- YTaN2 in R-3m: HSE12s+SOC V/N 11.9 Å³/atom
- BiScO2S in P4mm: DFT-PBEsol V/N 17.4 Å³/atom
- ZrS3 (zirconium trisulfide) in P21/m, uniaxial strain ∥ [010]: +3%: DFT (LDA) V/N 19.7 Å³/atom
- KCuO in I4/mmm, +1.5% equibiaxial strain in (001): r²SCAN+D3(BJ) V/N 19.5 Å³/atom [expt.: unstrained KCuO (I4/mmm): volume 19.82 Å³/atom (diffraction)]